First-principles data

Compound & Space group & System & Functional & Remark & Result & experiment \\
\hline
BaZrSn2O6 & P4mm & - & LDA & doubtful: it includes the strain energy of another functional's geometry & enthalpy of formation -2.61 eV/atom & - \\
mercuric oxide & F-43m, No. 216 & - & MS-PBEl & - & volume 18.4 Å3/atom & HgO (Imm2): volume = 16.13 Å³/atom (diffraction) \\
In2Sc2Al3N7 & I4/mmm, No. 139 & +1.5% biaxial strain in the (001) plane & PET-OMAD-S (machine-learned potential) & - & volume 10.7 Å3/atom & - \\
Cu3Au-type Pt3V & - & - & r2SCAN+rVV10 & - & volume 14.7 Å3/atom & volume = 14.49 Å³/atom (diffraction) \\
Zn4NiPt5 & P4/mmm, No. 123 & - & BEEF-vdW & doubtful & spin polarisation in the vicinity of the Fermi level -45.46 % & - \\
TaLaSrBaO6 & Cm, No. 8 & +3% uniaxial strain along [001] & MACE-MPA-0 (machine-learned potential) & - & strain-induced change in total energy 6.745 meV atom⁻¹; uniaxial normal stress (compression negative) 4.507 GPa & - \\
SnAl2Rh2 & P-3m1, No. 164 & - & PBEsol+DMFT & - & max. long-lived d moment (PM state) 0.050 μ_B; highest instantaneous on-site magnetic moment of the d electrons 1.107 μ_B; effective mass enhancement 1.049 & - \\
Ti4C3O & R-3m, No. 166 & - & r2SCAN+D3(BJ)-ATM & - & enthalpy of formation -1.54 eV/atom & - \\